DFT results

According to PET-OMat-S (machine-learned potential), MnV3Ta2 (R-3m) has an atomic volume of 14.7 Å³ per atom.
According to HSE06, famatinite (Cu3SbS4) (+2.4% biaxial strain in (100), no Poisson relaxation) has a strain energy Es of 10.05 meV atom⁻¹ and a ⟨σ∥⟩ (tension positive) of 3.221 GPa.
At the rVV10 level, SiCl3 (R-3) (at 8 GPa) shows an atomic volume of 21.1 Å³ per atom.
According to PBEsol, TiAg2MgSe4 (I-4) (+1.5% [110]/[001] shear strain) has a strain energy Es of 0.199 meV atom⁻¹ and a shear stress component of 0.166 GPa.
At the r²SCAN level, NaBO2 (Cmc21) (-3% uniaxial strain along [010]) shows a lowest optical phonon frequency at Γ (imaginary shown as negative) of 45.86 cm^-1.
At the HSE06 level, Pd4Ru2Sc3Zr3 (I4/mmm) (+1.6% biaxial strain in (110), no Poisson relaxation) shows a calculated band gap Eg of 0.00 eV.
At the r²SCAN+D3(BJ)-ATM level, Mo3Ti (P4/mmm) shows a formation enthalpy of -0.09 eV/atom.
At the HSE06@PBE level, NaNCO (R3m) (under 2.5 GPa pressure) shows a calculated band gap Eg of 6.04 eV.
At the SCAN+rVV10 level, Li3Cs3As2 (R-3m) shows a calculated band gap Eg of 1.53 eV.
According to AM05, CaMo2O4 (I41/amd) (+3.6% uniaxial strain along [100], other dimensions held) has a net magnetization of 0.00 μB/atom.
At the HSE06 level, Be2Rb2BrCl5 (Cm) shows a calculated band gap Eg of 6.28 eV.
According to MACE-MPA-0 (machine-learned potential), NbZrSiC (P63mc) has a polycrystalline shear modulus in the Voigt-Reuss-Hill approximation of 89.08 GPa, an isotropic Young's modulus in the Voigt–Reuss–Hill (VRH) scheme of 225.7 GPa, an elastic stiffness coefficient c11 of 253.5 GPa, an elastic stiffness coefficient c12 of 104.3 GPa, an elastic stiffness coefficient c13 of 118.5 GPa and an elastic stiffness coefficient c33 of 262.4 GPa.
At the vdW-DF-cx level, Ti2HfS6 (P-31m) (-0.5% (0001) biaxial strain) shows a lowest optical phonon frequency at Γ (imaginary shown as negative) of 72.23 cm^-1.
According to revPBE0, Cd2SbAsS4Br2 (Cm) has a calculated band gap Eg of 2.62 eV.
According to WC, LaLuCu2O2Se2 (P4mm) (+2% biaxial strain in the (100) plane) has a calculated band gap Eg of 0.72 eV.
At the LDA level, In4NAs2Sb (I-42m) (under 0.5 GPa pressure) shows a lowest optical phonon frequency at Γ (imaginary shown as negative) of 49.35 cm^-1.
At the r²SCAN level, alpha-AlF3 (R-3c) shows a crystal density of 3.260 g/cm³, an average nearest-neighbor distance ⟨dNN⟩ of 1.801 Å, a unit-cell edge length a of 4.874 Å, a lattice parameter c of 12.48 Å and an average distance between Al and its 6 nearest neighbours of 1.801 Å. As measured, it has a density of 3.07 g/cm³ (288 to 298 K) and a = 4.931, c = 12.446 Å (powder X-ray diffraction).
At the r²SCAN level, SnZnAu2Te4 (I-42m) shows a lowest optical phonon frequency at Γ (imaginary shown as negative) of 16.72 cm^-1.
At the PBEsol level, LaPdNi4 (Cmmm) shows a formation enthalpy of -0.34 eV/atom.
At the HSE06 level, In4CdZn3Mg4 (P-43m) shows a formation enthalpy of -0.04 eV/atom.
At the MACE-MPA-0 (machine-learned potential) level, AlZn2Cd4 (I4/mmm) (remark: doubtful: it relaxed to a cell whose proportions differ from the given one's by over 8%) shows a formation enthalpy of 0.13 eV/atom.
At the r²SCAN level, molybdenum phosphide (MoP) (P-6m2) (+0.75% [11-20]/[1-100] shear strain) shows a room-temperature resistivity of 11.1 μΩ cm.
At the PBE0 level, In3Al2P3As2 (R3m) shows a lowest optical phonon frequency at Γ (imaginary shown as negative) of 40.86 cm^-1.
According to PBEsol, AlZnLa (Imm2) (-1% (001) biaxial strain) has a lowest optical phonon frequency at Γ (imaginary shown as negative) of 67.56 cm^-1.
At the r²SCAN level, NbLiSeO6 (R3) shows a mean phonon thermal conductivity κph at a temperature of 300 K of 9.165 W m⁻¹ K⁻¹, a phonon thermal conductivity κph in the plane normal to c at 300 K of 8.723 W m⁻¹ K⁻¹, a κph ∥ c at 300 K of 10.05 W m⁻¹ K⁻¹ and a Tr(κL)/3 at 300 K with zero isotopic mass variance of 9.208 W m⁻¹ K⁻¹.
At the PBEsol level, Y2ScInN4 (Pmm2) shows a formation enthalpy of -1.39 eV/atom.
According to r²SCAN+SOC, Ga2RuV5 (P-4m2) has an average DOS within approximately ±0.2 eV of the Fermi level of 1.008 states/eV per atom.
At the HSE03 level, Ti4W (I4/m) shows an average DOS within approximately ±0.2 eV of the Fermi level of 1.258 states/eV per atom.
At the PBEsol level, Cd3HgSe2Te2 (Amm2) shows an atomic volume of 31.2 Å³ per atom.
At the r²SCAN level, AlRhTi (P63/mmc) shows a lowest optical phonon frequency at Γ (imaginary shown as negative) of -43.26 cm^-1.
At the HSE06 level, CsAg2Cl3 (Immm) shows an atomic volume of 29.3 Å³ per atom.
According to PBEsol, HfBa2S2Se2 (I4/mmm) has an atomic volume of 27.8 Å³ per atom.